Calculated properties

formula; symmetry; functional; remark; enthalpy of formation [eV per atom]; measured
YC₂; C2/c; rMS-RPBEl; doubtful: it includes the strain energy of another functional's geometry; -0.29; YC2 (I4/mmm): formation enthalpy -90.9 kJ/mol (give or take 0.059, at 298 K, by Knudsen effusion mass spectrometry)